Benchmark for KCo2S2 (I4/mmm)

Lattice constant a
- expt.: 3.729 Å (powder, Rietveld refinement)
- calculated, DFT-r2SCAN: 3.672 Å

Lattice constant c
- expt.: 13.063 Å (powder, Rietveld refinement)
- calculated, DFT-r2SCAN: 13.69 Å